compound	space group	system	measured	functional	remark	result
Nb-W-Co-Ni compound Nb2WCo5Ni4	Pmm2	-	-	v2-sregTM	doubtful	maximum spin magnetic moment on a single atom 0.533 Bohr magnetons
CrIBr2	C2	ferromagnetic	-	DFT-r2SCAN	-	maximum spin magnetic moment on a single atom 3.011 Bohr magnetons
alpha-iron(III) oxide	-	-	ordered moment 4.9 μB (hematite, for Fe, bulk)	HSE12s	-	maximum spin magnetic moment on a single atom 4.348 Bohr magnetons
vanadium hafnium sulfide (VHfS4)	I-4	ferromagnetic	-	MS-B86bl	-	maximum spin magnetic moment on a single atom 0.994 Bohr magnetons
β-Mn2V2O7	C2/m	-2.4% biaxial strain in the (001) plane, other dimensions held	unstrained Mn2V2O7 (alpha, triclinic, P-1): ordered moment 5.19 μB (single crystal, for Mn, 4 K, single-crystal neutron diffraction refinement)	DFT-PBEsol	doubtful: it relaxed to a cell whose proportions differ from the given one's by over 8%	maximum spin magnetic moment on a single atom 3.717 Bohr magnetons; E_strain 11.61 meV per atom; mean in-plane stress (negative in compression) -6.872 GPa
gadolinium silver selenide (GdAgSe2)	I41md	at p = 6 GPa	-	DFT-HSE06	-	maximum spin magnetic moment on a single atom 6.859 Bohr magnetons
chromium nickel silicide (CrNiSi)	Pnma	spiral magnetic structure, 90° turn angle	-	DFT (LDA)	-	maximum spin magnetic moment on a single atom 0.837 Bohr magnetons
NiGeO3	R-3	R-3 ordering, 25% unlike pairs	-	DFT-r2SCAN	-	maximum spin magnetic moment on a single atom 1.683 Bohr magnetons